Ga₆AlP₃As₄ [R3m, no. 160] ([11-20] axis strained uniaxially by +3%) was studied in DFT-PBEsol, where its hole effective mass m_h* harmonically averaged over directions equals 0.145 mₑ, its energy difference ΔE with respect to the unstrained lattice equals 6.755 meV atom⁻¹ and its longitudinal stress in uniaxial tension (+) or compression (−) equals 3.374 GPa.
Within DFT-PBEsol, ordered Mg₀.₂Zn₀.₈O [P6₃mc, no. 186] is found to have a cell length a of 3.248 Å, a lattice parameter c of 25.96 Å, a D_calc of 5.122 g/cm3 and a mean NN distance of 1.973 Å.
Within DFT-PBE, TaWCrC [P3m1] is found to have a volume per atom of 13.1 A^3/atom.
Pt₂TlS₃ [P-3m1, no. 164] (under biaxial strain of +1.5% in the (0001) plane) was studied in DFT-PBE, where its energy difference ΔE with respect to the unstrained lattice equals 3.479 meV atom⁻¹ and its half-trace of the in-plane stress tensor (compression negative) equals 1.599 GPa.
GeSi₁₁ [Cm, no. 8] was studied in optB88-vdW (remark: doubtful), where its electron band mass equals 0.27 mₑ.
YGa₃ [Pm-3m, no. 221] was studied in DFT-r2SCAN, where its compression modulus equals 73 GPa.
Within DFT-PBEsol, TiMoGe [P-62m, no. 189] is found to have a D_calc of 7.786 g/cm3, a mean NN distance of 2.577 Å, a cell length a of 6.988 Å, a lattice parameter c of 3.275 Å and a ⟨d⟩ from the Mo site to its 12 NNs of 2.838 Å.
PbZrO₃ [P4mm, no. 99] was studied in DFT-PBE, where its volume per atom equals 14.9 A^3/atom. When PbZrO3 (Pbam) is measured, the volume is 14.27 Å³/atom (100 K, diffraction).
zinc-blende HfC was studied in DFT (LDA), where its ν_VRH equals 0.437. When HfC (Fm-3m) is measured, the Poisson's ratio is 0.18 (298 K).
LaAlO₃ [Imma, no. 74] (under biaxial strain of +2.4% in the (001) plane) was studied in MACE-MPA-0+D3(BJ) (machine-learned potential), where its energy difference ΔE with respect to the unstrained lattice equals 15.60 meV atom⁻¹ and its half-trace of the in-plane stress tensor (compression negative) equals 9.134 GPa.
GaP [R-3m] (-1% biaxial strain in the (11-20) plane) was studied in PET-OMAD-S (machine-learned potential), where its volume per atom equals 19.8 A^3/atom. Measurements on unstrained GaP (F-43m) find a volume of 20.24 Å³/atom (diffraction).
Within PET-OMat-S (machine-learned potential), ZnAl₂ZrN₄ [Pm, no. 6] is found to have a wavenumber of the lowest-lying optical phonon at the Brillouin zone centre (negative if imaginary) of 128.0 cm^-1.
Within DFT (LDA), La2FeScO6 [P4/mmm] is found to have a volume per atom of 11.6 A^3/atom.
MnS₂ [Pa-3, no. 205] was studied in DFT-PBE, where its density of states within about 0.4 eV of the Fermi energy equals 0.560 states/eV per atom, its spin polarization around the Fermi energy equals -94.25 % and its largest on-site spin moment equals 1.078 μ_B. In experiments on MnS2 (pyrite, Pa-3), the ordered moment is 5 μB (for Mn).
Within PET-MAD-S 1.6 (machine-learned potential), In₂Ga₃BSb₆ [P3m1, no. 156] is found to have a wavenumber of the lowest-lying optical phonon at the Brillouin zone centre (negative if imaginary) of 26.29 cm^-1.
Within DFT-PBE, B2 TiRu [Pm-3m] (at 5 GPa) is found to have a calculated energy gap of 0.00 eV. As measured, TiRu (B2, Pm-3m) at ambient pressure has a band gap of 0 eV (a metal, no gap).